Computed values

Ti₂ZrCN₂ (P3m1, no. 156), -2% strain applied along the [11̄00] axis
functional: DFT-r2SCAN
theoretical band gap: 0.00 eV

cubic CdTe
functional: HSE06@PBE
theoretical band gap: 1.46 eV
experiment: band gap = 1.5 eV (bulk)

ordered Cs₀.₅K₀.₅Br₀.₅I₀.₅ (P4mm, no. 99), -1% isotropic strain within the (100) plane
functional: HSE06@PBE
theoretical band gap: 4.94 eV

K₂Na₂OCl₂ (I4/mmm, no. 139)
functional: PBE+D3(BJ)
theoretical band gap: 1.20 eV

magnesium thallium arsenide (MgTl₂As₂) (R3̄m, no. 166)
functional: DFT-PBE
theoretical band gap: 0.00 eV

ordered Hf₀.₂Ti₀.₈N (I4/m, no. 87), -3% isotropic strain within the (100) plane
functional: DFT-PBEsol
theoretical band gap: 0.00 eV

ordered KCl₀.₇₅Br₀.₂₅ (Pmmm, no. 47)
functional: DFT (LDA)
theoretical band gap: 4.44 eV

hafnium tin carbide (HfSn₃C₄) (P4̄3m, no. 215)
functional: LAK
theoretical band gap: 2.49 eV

InGaAlP3 (Imm2), +2% biaxial strain in the (001) plane
functional: DFT-PBEsol
theoretical band gap: 1.31 eV

ordered Al₀.₅Ga₀.₅BN₂ (Amm2, no. 38), -2% strain applied along the [001] axis
functional: HSE06@PBE
theoretical band gap: 4.45 eV

ordered SnS₁.₅Se₀.₅ (Imm2, no. 44), -0.75% isotropic strain within the (001) plane
functional: PBE+D3(BJ)
theoretical band gap: 0.47 eV

ordered MgGe₀.₅Si₀.₅O₃ (R3, no. 146), 100% unlike-species pairs, R3 ordering
functional: DFT-r2SCAN
theoretical band gap: 4.00 eV

Mg₄HfSiO₈ (C2/m, no. 12)
functional: DFT-PBEsol
theoretical band gap: 3.24 eV

filled skutterudite LaRu₄P₁₂, +0.5% strain applied along the [001] axis
functional: rev-vdW-DF2
theoretical band gap: 0.00 eV
experiment: unstrained LaRu4P12 (Im-3): band gap = 0 eV (a metal, no gap)

AuCuSn2 (Pnnm), -2% uniaxial strain along [010]
functional: DFT-PBE
theoretical band gap: 0.00 eV

alumotantite (AlTaO₄), -1% strain applied along the [010] axis
functional: DFT-PBEsol
theoretical band gap: 3.33 eV